Calculated properties

Q: What does PBEsol give for wurtzite InP (space group P63mc) (-2.4% uniaxial strain along [11-20]) (remark: without LO-TO splitting)?
A: The top optical phonon is 330 cm-1.
In experiments on unstrained InP (zinc blende (B3), F-43m), the highest zone-centre phonon is 306.9 cm⁻¹ (confocal micro-Raman).

Q: What does HSE06 give for CsNbCl6 (space group R-3) (at 6 GPa) (remark: without LO-TO splitting)?
A: The top optical phonon is 397 cm-1.

Q: What does PET-MAD-S 1.6 (machine-learned potential) give for CuHf3N4 (space group Pm-3m) (remark: without LO-TO splitting)?
A: The top optical phonon is 532 cm-1.

Task: estimate the r2SCAN+D3(BJ) result for Sn₂S₃Se (space group P1̄) ((100) plane strained biaxially by +1.6%) (remark: without LO-TO splitting).
Answer: top optical phonon 320 cm-1

Q: What does rVV10 give for ZnWO₄ (space group C2/c) (remark: without LO-TO splitting)?
A: The top optical phonon is 862 cm-1.
Experiment gives ZnWO4 (P2/c) a highest zone-centre phonon of 906.9 cm⁻¹ (Raman scattering).

Task: estimate the PBEsol result for ZrTi2Ru (space group P4/mmm) (remark: without LO-TO splitting).
Answer: top optical phonon 291 cm-1

Q: What does PET-OMat-S (machine-learned potential) give for Cu3N (space group Pm-3m) (+1.5% biaxial strain in the (001) plane) (remark: without LO-TO splitting)?
A: The top optical phonon is 665 cm-1.
In experiments on Cu3N (cubic anti-ReO3, Pm-3m), the highest zone-centre phonon is 629.1 cm⁻¹ (film, FTIR reflectivity and transmissivity).

Task: estimate the r2SCAN result for KInTe₂ (space group I4̄m2) (remark: without LO-TO splitting).
Answer: top optical phonon 188 cm-1

Q: What does PBEsol+D3(BJ) give for HgTe (space group P4₂/mnm) (remark: without LO-TO splitting)?
A: The top optical phonon is 152 cm-1.
In the lab, HgTe (zinc blende, F-43m) shows a highest zone-centre phonon of 116 cm⁻¹ (film, 1.5 K, resonant Raman scattering).

Q: What does HSE06 give for TaCuSi₂ (space group P4/nmm) (lattice parameters set to HfCuSi₂ values) (remark: without LO-TO splitting)?
A: The top optical phonon is 340 cm-1.

Q: What does SevenNet-0+D3(BJ) (machine-learned potential) give for In₂BiSbS₂ (space group Cm) (-3% strain along the [010] axis, no transverse cell relaxation) (remark: without LO-TO splitting)?
A: The top optical phonon is 260 cm-1.

Q: What does PBEsol give for Au₂TiAl (space group Fm3̄m) (lattice parameters set to Zr₂TiAl values) (remark: without LO-TO splitting)?
A: The top optical phonon is 123 cm-1.

Task: estimate the HSE06 result for Co₂GaGe₂ (space group P3̄m1) (remark: without LO-TO splitting).
Answer: top optical phonon 318 cm-1

Task: estimate the r2SCAN result for Sr4CdPbP2As2 (space group Pm) (remark: without LO-TO splitting).
Answer: top optical phonon 305 cm-1

Task: estimate the HISS result for YAlO₂S (space group P4mm) (lattice parameters set to BiAlO₂S values) (remark: without LO-TO splitting).
Answer: top optical phonon 600 cm-1

Task: estimate the rVV10 result for beta-As₂Te₃ (space group R3̄m) ((0001) plane strained biaxially by -0.8%) (remark: without LO-TO splitting).
Answer: top optical phonon 187 cm-1
In the lab, unstrained As2Te3 (R-3m) shows a highest zone-centre phonon of 198.3 cm⁻¹ (powder, 295 K, Raman scattering).

Task: estimate the PBEsol result for Sn₄Se₃Te (space group R3̄m) (remark: without LO-TO splitting).
Answer: top optical phonon 157 cm-1

Task: estimate the HSE06 result for Sc₂Ir₃Zn (space group P3̄m1) (remark: without LO-TO splitting).
Answer: top optical phonon 296 cm-1

Task: estimate the PBEsol+U result for ScSi₂ (space group P6/mmm) (remark: without LO-TO splitting).
Answer: top optical phonon 454 cm-1

Q: What does r2SCAN give for CGe₈Si₃ (space group P3m1) (remark: without LO-TO splitting)?
A: The top optical phonon is 630 cm-1.

Q: What does PET-OMat-S (machine-learned potential) give for NbCuNi₆ (space group Cmmm) (external pressure of 4 GPa) (remark: without LO-TO splitting)?
A: The top optical phonon is 282 cm-1.

Task: estimate the HISS+SOC result for TaB4 (space group P63/mmc) (remark: without LO-TO splitting).
Answer: top optical phonon 983 cm-1

Task: estimate the PBEsol result for Rb₂PbCd₂Te₄ (space group C2/m) (lattice parameters set to Rb₂PbCd₂Se₄ values) (remark: without LO-TO splitting).
Answer: top optical phonon 178 cm-1

Q: What does PBEsol give for Ba₂Lu₂O₅ (space group P4/mmm) ((001) plane strained biaxially by -3%) (remark: without LO-TO splitting)?
A: The top optical phonon is 696 cm-1.